Q: What does r²SCAN+rVV10 give for hexagonal CdTe (#181)?
A: The V/N is 31 Å3/atom.
When CdTe (F-43m) is measured, the volume is 34.01 Å³/atom (diffraction).

Q: What does DFT (r2SCAN) give for tetragonal Rb4K4Pt (#87)?
A: The V/N is 68 Å3/atom.

Task: estimate the DFT (r2SCAN) result for bixbyite Dy2O3.
Answer: V/N 15 Å3/atom
In experiments on Dy2O3 (Ia-3), the volume is 15.01 Å³/atom (diffraction).

Task: estimate the DFT (r2SCAN) result for MgSc3S4 (Pm-3m).
Answer: V/N 18 Å3/atom

Task: estimate the r²SCAN+rVV10 result for tetragonal KIn4(PF6)4Br (#79).
Answer: V/N 16 Å3/atom

Q: What does DFT (r2SCAN) give for tetragonal Ba2Ta5O9 (#123)?
A: The V/N is 13 Å3/atom.

Task: estimate the DFT (r2SCAN) result for cubic MgZr3P4 (#221).
Answer: V/N 19 Å3/atom

Task: estimate the DFT (r2SCAN) result for SrGeSi4 (P-3m1).
Answer: V/N 22 Å3/atom

Task: estimate the r²SCAN+rVV10 result for orthorhombic K2AgInP2 (#72).
Answer: V/N 25 Å3/atom

Q: What does HSE06+D3 give for rhombohedral (SF3)(BF4) (#160)?
A: The V/N is 15 Å3/atom.
As measured, (SF3)(BF4) (Pnma) has a volume of 13.77 Å³/atom (diffraction).

Task: estimate the DFT (r2SCAN) result for orthorhombic TiNiSi (#62).
Answer: V/N 13 Å3/atom
Experimentally, it has a volume of 13.19 Å³/atom (diffraction).

Q: What does hybrid DFT (HSE06) give for triclinic Al6WO12 (#1)?
A: The V/N is 9 Å3/atom.